Simulation summary

Within r2SCAN meta-GGA, La3Ir2 [R-3] is found to have a density of 9.97 g/cm^3, a decomposition energy (negative if stable) of 12 meV/atom, a cohesive energy E_c of 5.94 eV per atom and a density of states at the Fermi energy of 0.79 per eV per atom.
Within r²SCAN+rVV10, olivine-type Na2ZnCl4 is found to have a formation energy per atom of -1.85 eV per atom.
Within r2SCAN meta-GGA, NaFeCoAs2 [Pmmn] is found to have a density of 5.09 g/cm^3, a decomposition energy (negative if stable) of 85 meV/atom, a cohesive energy E_c of 3.51 eV per atom and a density of states at the Fermi energy of 0.34 per eV per atom.
Within r2SCAN meta-GGA, Sc2Hf5O13 [P1] is found to have a shear modulus G of 91 GPa.
LiEuMgF5 [Amm2] was studied in r2SCAN meta-GGA (remark: the magnetic order is undecided), where its magnetic moment equals 0.88 μB per atom.
Within r2SCAN meta-GGA, MgNiZn2 [F-43m] is found to have a V/N of 13.7 Å³/atom.
Within DFT (PBE), Tb6Ni7Ga5 [Cm] is found to have a formation energy per atom of -0.58 eV per atom.
Cs2PtH2 [I4/mmm] was studied in HSE06 hybrid DFT, where its theoretical band-gap energy equals 2.35 eV.
BaTeS3 [Pnma] was studied in HSE06 hybrid DFT, where its theoretical band-gap energy equals 2.71 eV.
Within DFT (PBE), CaY3H5 [P4/nmm] is found to have a formation energy per atom of -0.57 eV per atom.
InAlSb2 [I-42d] was studied in HSEsol, where its formation energy per atom equals -0.23 eV per atom.
Within r2SCAN meta-GGA, U6Be2Al [P6/mmm] is found to have a density of 16.41 g/cm^3, a decomposition energy (negative if stable) of 42 meV/atom, a cohesive energy E_c of 4.92 eV per atom and a density of states at the Fermi energy of 0.91 per eV per atom.
Within r²SCAN+U, FeSc3O6 [R32] is found to have a V/N of 11.3 Å³/atom.
Within DD-r²SCANH with spin-orbit coupling, Na2LiAuS2 [Ibam] is found to have a theoretical band-gap energy of 4.17 eV.
Within DFT (PBE), alpha-CuAlBr4 is found to have a V/N of 31.6 Å³/atom. Measurements on it find a volume of 29.04 Å³/atom (293 K, diffraction).
Li5NCl2 [Immm] was studied in r2SCAN meta-GGA, where its formation energy per atom equals -1.27 eV per atom.
Within r²SCAN+D4, BiCuSe2 [Pnma] is found to have a density of 7.24 g/cm^3 and a decomposition energy (negative if stable) of 25 meV/atom.
Within DFT (PBE), Co2ZrIn [Fm-3m] is found to have a density of 8.70 g/cm^3, a decomposition energy (negative if stable) of 8 meV/atom, a cohesive energy E_c of 4.90 eV per atom and a density of states at the Fermi energy of 0.40 per eV per atom.
Within r2SCAN meta-GGA, Ca2AgZn2P3 [P63/mmc] is found to have a V/N of 19.9 Å³/atom.
Sc4Hf3O12 [R3] was studied in r2SCAN meta-GGA, where its density equals 6.88 g/cm^3, its decomposition energy (negative if stable) equals 14 meV/atom and its cohesive energy E_c equals 7.46 eV per atom.
Within DFT (PBE), ReAlSi [I4mm] is found to have a magnetic moment of 0.00 μB per atom.
Within r2SCAN meta-GGA, anhydrous copper nitroprusside (CuFeON(CN)5) is found to have a V/N of 19.6 Å³/atom.
Within DFT (PBE), DyPd2Ga [Fm-3m] is found to have a V/N of 18.2 Å³/atom.
Within HSE06 hybrid DFT, K2PdS2 [Immm] is found to have a theoretical band-gap energy of 2.25 eV.